| formula | space group | case | functional | remark | result | measured |
|---|---|---|---|---|---|---|
| WMo | Cmmm | -3% biaxial strain in the (100) plane | DFT (PBE) | - | longest Mo bond length in the first coordination shell 2.717 Å; strain perpendicular to the (100) plane 2.388 % | - |
| wurtzite zinc telluride | - | - | DFT (PBEsol) | - | calculated E_g (direct) 1.260 eV | ZnTe (P63mc): band gap = 2.3 eV (nanostructure, micro-photoluminescence of single nanowires at room temperature) |
| MoWS6 | P4/mmm | at 4 GPa | DFT (PBEsol) | - | mean atomic volume 24.0 Å³/atom | - |
| MgScGaO4 | R3m | +4.5% uniaxial strain along [0001], other dimensions held | DFT (PBE) | - | calculated E_gap 2.80 eV | - |
| Al2YLaO6 | I-42m | uniaxial [100] strain of +1.6% | HSE06@PBE | - | calculated E_g (direct) 5.497 eV | - |
| Sc3InAl2N6 | Cm | -0.75% biaxial strain in the (001) plane | DFT-LDA | - | electron effective mass 0.48 m₀ | - |
| Ni3AlC | Pm-3m | - | DFT (PBEsol) | - | E_form -0.24 eV atom⁻¹ | - |
| Ga3B2P3Sb2 | R3m | at 8 GPa | DFT (PBE) | - | volumetric change -8.480 % | - |
| SnCuAg | I4/mmm | uniaxial [110] strain of +2% | r2SCAN meta-GGA | - | ⟨ε_⊥⟩ -0.630 % | - |
| NbBiBa2O6 | P4/mmm | - | MACE-MPA-0 (machine-learned potential) | without LO-TO splitting | top zone-centre optical mode 672 1/cm | - |
| Cd2SeTe | P3m1 | +3% biaxial (0001) strain at constant perpendicular cell length | HSE06 hybrid DFT | - | calculated E_gap 0.98 eV | - |
| CdCl2-type NiCl2 | R-3m | -3% biaxial strain in the (0001) plane | MACE-MPA-0+D3(BJ) (machine-learned potential) | - | lowest optical-branch frequency at the BZ center (negative for an imaginary mode) 156.5 1/cm | - |